* AlGa3B3N7 (space group R3m), under an applied pressure of 12 GPa: DFT (r2SCAN) computed direct band gap 3.988 eV
* Al2CaAs2 (space group R-3m): N12-SX computed direct band gap 1.746 eV, hole effective mass mh* harmonically averaged over directions 0.195 m_e
* 2H-MoTe2 (space group P63/mmc): evGW0@PBEsol computed direct band gap 1.397 eV [experiment: smallest direct gap 1.03 eV (room-temperature photoluminescence)]
* N2S3O2 (space group C2/c): HSE12 computed direct band gap 2.488 eV
* Zn5CdTe6 (space group P3m1): DFT-PBEsol computed direct band gap 0.928 eV
* ScCuS2 (space group I-42d), constrained to the CuInS2 lattice: HSE12s computed direct band gap 2.691 eV [experiment: unstrained ScCuS2 (P3m1): smallest direct gap 2.3 eV (optical absorption)]
* Hf2CaBaO6 (space group Imm2), constrained to the SrCaHf2O6 lattice: evGW0@r2SCAN computed direct band gap 6.193 eV
* CaNaAt3 (space group P63/mmc), under an applied pressure of 3 GPa: hybrid DFT (HSE06) computed direct band gap 2.299 eV